We ran MS1 on Hf$_{3}$ZrGe$_{4}$Sb$_{4}$ (space group I4mm) (under 4 GPa pressure) and found that its theoretical band gap is 0.00 eV. We ran DFT (PBEsol) on Cs$_{3}$KH$_{4}$S$_{4}$ (space group R3m) and found that its transverse speed of sound in a polycrystal is 1.095 km/s and its elastic Debye temperature is 120.9 K. When NiSe$_{2}$ (space group P$\bar{3}$m1) ((0001) biaxial strain, ε$_{∥}$ = +2.4%, ε$_{⊥}$ = 0) is calculated with rVV10, the density of states within about 0.2 eV of the Fermi level is 0.516 states/eV per atom, the mean Fermi velocity is 4.497 10⁵ m/s, the energy relative to the unstrained cell is 12.84 meV/atom and the mean in-plane stress, positive in tension is 4.313 GPa. We ran DFT (PBEsol) on Cu$_{2}$CdGeSeTe$_{3}$ (space group Cm) ((001) biaxial strain, ε = -0.75%) and found that its density of states within about 0.2 eV of the Fermi level is 0.058 states/eV per atom, its energy relative to the unstrained cell is 0.587 meV/atom and its mean in-plane stress, positive in tension is -0.476 GPa. When Cd$_{6}$Si$_{2}$N (space group Fm$\bar{3}$m) is calculated with HSE06 hybrid DFT, the density of states within about 0.2 eV of the Fermi level is 0.274 states/eV per atom. When K$_{2}$LiAlH$_{6}$ (space group Fm$\bar{3}$m) ((001) biaxial strain, ε = -0.8%) is calculated with r2SCAN meta-GGA, the volume is 11.6 Å³/atom. When NaLi$_{2}$P (space group R3m) is calculated with r2SCAN meta-GGA, the theoretical smallest direct gap is 1.022 eV. We ran LDA (VWN) on c-Hf$_{3}$N$_{4}$ and found that its theoretical band gap is 0.89 eV. Experimentally, Hf3N4 (I-43d) has a band gap of 2.05 eV (soft X-ray absorption and emission spectroscopy). We ran PET-MAD-S 1.6 (machine-learned potential) on L21 TaNi$_{2}$Al ((001) biaxial strain, ε = +1%) and found that its energy relative to the unstrained cell is 1.223 meV/atom and its mean in-plane stress, positive in tension is 1.523 GPa. When HfZrSi$_{2}$ (space group Amm2) (cell parameters taken from HfZrGa$_{2}$) is calculated with r2SCAN meta-GGA, the electron-phonon coupling constant λ is 0.202 and the electrons' mean free path at 300 K is 13.70 nm. We ran HSE06+D3(BJ) on SnGe$_{2}$As$_{3}$ (space group Cm) (remark: doubtful: it includes the strain energy of another functional's geometry) and found that its energy of mixing from GeAs and SnAs in the C2/m structure is 15.46 meV/atom. We ran SevenNet-l3i5 (machine-learned potential) on Zr$_{6}$RuIn$_{2}$ (space group P$\bar{6}$2m) and found that its bulk modulus is 93 GPa. We ran HSEsol+SOC on Sn2Ge9Pb (space group P3m1) and found that its volume is 25.5 Å³/atom. When Ga$_{2}$Al$_{2}$N$_{3}$As (space group P3m1) (under 5 GPa pressure) is calculated with r2SCAN meta-GGA, the volume is 12.8 Å³/atom. When HfRuIrAl (space group F$\bar{4}$3m) (under uniaxial strain of +2% in the [111] direction) is calculated with r2SCAN meta-GGA, the volume is 15.3 Å³/atom. We ran r²SCAN+D3(BJ) on La$_{2}$Y$_{2}$O$_{4}$TeSe (space group Amm2) and found that its mean electron mass is 5.53 m_e. When ZrSn$_{2}$C$_{3}$ (space group Imm2) is calculated with vdW-DF2 (remark: doubtful: it includes the strain energy of another functional's geometry), the energy of formation is 0.49 eV/atom. We ran PET-OMat-S (machine-learned potential) on V$_{2}$IrC (space group R3m) (+1% axial strain along [11$\bar{2}$0] at fixed cross-section) (remark: without LO-TO splitting) and found that its top optical phonon is 722 cm-1. We ran r²SCAN+SOC on CdZnSeTe (space group I2$_{1}$2$_{1}$2$_{1}$) (under 8 GPa pressure) and found that its theoretical smallest direct gap is 1.230 eV. When AgInSeTe (space group I212121) is calculated with r2SCAN meta-GGA, the volume is 31.0 Å³/atom. We ran PET-MAD-S 1.6 (machine-learned potential) on RbRhTe$_{2}$ (space group R$\bar{3}$m) and found that its bulk modulus is 40 GPa. We ran r²SCAN+D3(BJ)-ATM on Rb$_{2}$NbSeBr$_{3}$Cl$_{2}$ (space group Fmm2) (remark: doubtful) and found that its hole mass (harmonic mean over directions) is 1.190 m_e. We ran DFT (PBEsol) on K$_{2}$Ba$_{2}$BiSb (space group P$\bar{4}$m2) ((100) biaxial strain, ε = -0.75%) and found that its lowest optical phonon at the zone centre (negative if imaginary) is 28.71 cm⁻¹. When Ti2PtPd (space group P4/mmm) is calculated with DFT (PBEsol), the elastic Debye temperature is 361.9 K. We ran r2SCAN meta-GGA on Ta$_{2}$WMoN$_{4}$ (space group Pmm2) and found that its volume is 10.4 Å³/atom. We ran DFT (PBEsol) on SrRu2O6 (space group P-31m) (remark: without LO-TO splitting) and found that its top optical phonon is 652 cm-1. Measurements on it find a highest zone-centre phonon of 632.5 cm⁻¹ (layered hexagonal, Ru honeycomb, powder, 300 K, polarized Raman). We ran r²SCAN+rVV10 on BaPd$_{2}$Ge (space group R$\bar{3}$m) and found that its volume is 23.1 Å³/atom. When L10 ZnPt (space group P4/mmm) is calculated with r2SCAN meta-GGA, the lattice constant a is 2.858 Å, the lattice constant c is 3.463 Å, the mean distance to the nearest neighbour is 2.661 Å and the mean distance from Zn to its 12 nearest neighbours is 2.727 Å. When it is measured, a = 2.864, c = 3.51 Å (diffraction). We ran DFT (PBEsol) on KGaSe$_{2}$ (space group C2/c) ((001) biaxial strain, ε = +2.4%) and found that its volume is 30.4 Å³/atom. We ran r²SCAN+D3(BJ)-ATM on Zn$_{2}$Sc$_{3}$InO$_{8}$ (space group R$\bar{3}$m) and found that its static permittivity is 14.0. We ran vdW-DF-cx on WOBr$_{3}$ (space group C2/m) and found that its density of states within about 0.2 eV of the Fermi level is 0.979 states/eV per atom. We ran HSE06 hybrid DFT on CaMgO$_{2}$ (space group P4/nmm) and found that its theoretical smallest direct gap is 4.602 eV.